Simulation summary

r²SCAN run on BaSrBe4As4 in P4/mmm, #123 finished: volume = 19.2 Å³ per atom
r²SCAN run on stronalsite (Na2SrAl4Si4O16) finished: volume = 12.9 Å³ per atom [measured: volume = 12.84 Å³/atom (diffraction)]
r²SCAN run on CeGdAs in I4/mmm, #139 finished: volume = 24.6 Å³ per atom
r²SCAN run on LiNi3O4 in Pm-3m, #221 finished: volume = 8.5 Å³ per atom
r²SCAN run on Cs2NaTlF6 in Fm-3m, #225 finished: volume = 18.2 Å³ per atom
GGA-PBE run on ZrIrGa in Pnma, #62 finished: volume = 17.5 Å³ per atom
HSE run on Ac2PtO2 in P-3m1, #164 finished: volume = 22.2 Å³ per atom
GGA-PBE run on U3Si in Pmmn finished: volume = 19.1 Å³ per atom [measured: U3Si (Pm-3m): volume = 20.52 Å³/atom (diffraction)]
r²SCAN+U run on MgNi2Cl6 in Fdd2, #43 finished: volume = 21.1 Å³ per atom
r²SCAN+rVV10 run on Th(BH4)4 in I422 finished: volume = 7.2 Å³ per atom
r²SCAN run on CrMnFe4As2 in P4/nmm finished: volume = 13.8 Å³ per atom
r²SCAN+D4 run on SCl3F3 in I-4, #82 finished: volume = 24.0 Å³ per atom
r²SCAN+U run on Ca7Mg3O10 in P1, #1 finished: volume = 12.6 Å³ per atom
HSEsol run on rock-salt AgCl in Fm-3m finished: volume = 20.6 Å³ per atom [measured: volume = 21.33 Å³/atom (diffraction)]
GGA-PBE run on Cs2CeF6 in P-3m1, #164 finished: volume = 22.4 Å³ per atom
r²SCAN run on LiMoO3 in P-1 finished: volume = 10.5 Å³ per atom
r²SCAN run on Ba2Cu2US5 in C2/m finished: volume = 23.5 Å³ per atom
GGA-PBE run on SrNi3O4 in Pm-3n, #223 finished: volume = 10.9 Å³ per atom
r²SCAN+rVV10 run on PbBi2O4Br2 in Cmce finished: volume = 20.7 Å³ per atom
r²SCAN+U run on RbAgCoF6 in P4/nmm, #129 finished: volume = 16.2 Å³ per atom
r²SCAN run on CsLiHg2S3 in P2221 finished: volume = 26.3 Å³ per atom
r²SCAN+U run on MnFe2TiO6 in R3, #146 finished: volume = 10.5 Å³ per atom
GGA-PBE run on Ba3BeS4 in I-43m, #217 finished: volume = 26.2 Å³ per atom
GGA-PBE run on Y4AsP2 in P2/m, #10 finished: volume = 25.9 Å³ per atom
r²SCAN+rVV10 run on Na2TeI6 in C2/m, #12 finished: volume = 38.6 Å³ per atom
GGA-PBE run on NiWN2 in Cmcm finished: volume = 9.6 Å³ per atom
r²SCAN run on Sc3CoNi2Sb3 in I-4m2, #119 finished: volume = 18.8 Å³ per atom
r²SCAN run on KNa2As in Fm-3m, #225 finished: volume = 24.6 Å³ per atom
r²SCAN+rVV10 run on CmWO3N in P1, #1 finished: volume = 13.2 Å³ per atom
r²SCAN+D4 run on 3R-niobium diselenide finished: volume = 22.8 Å³ per atom [measured: volume = 21.62 Å³/atom (diffraction)]
GGA-PBE run on CrSeCl in Pmmn, #59 finished: volume = 25.5 Å³ per atom
HSE run on ErAgW2O8 in C2/m finished: volume = 12.6 Å³ per atom [measured: volume = 12.60 Å³/atom (diffraction)]